Zr2V2CuAg3Ga8 (Fmm2) was studied in PBEsol, where its volume per atom equals 15.9 Å³/atom. tetragonal LiAgAl2S4 (#82) was studied in optB88-vdW, where its volume per atom equals 20.7 Å³/atom. YbB12 (Fm-3m) was studied in MACE-MPA-0 (machine-learned potential), where its volume per atom equals 8.0 Å³/atom. Experiment gives it a volume of 7.98 Å³/atom (88 K, diffraction). triclinic Al3GaPAs2Sb (#1) was studied in r2SCAN, where its volume per atom equals 23.7 Å³/atom. L12 Ag3In was studied in r2SCAN, where its volume per atom equals 18.4 Å³/atom. Experiment gives it a volume of 17.79 Å³/atom (diffraction). Within optPBE-vdW, orthorhombic Zr4Zn2ON (#38) is found to have a volume per atom of 15.8 Å³/atom. NaNdSe2 (R-3m) was studied in SevenNet-l3i5 (machine-learned potential), where its volume per atom equals 27.9 Å³/atom. Ti2NbGe2 (P4/mbm) was studied in BEEF-vdW, where its volume per atom equals 16.4 Å³/atom.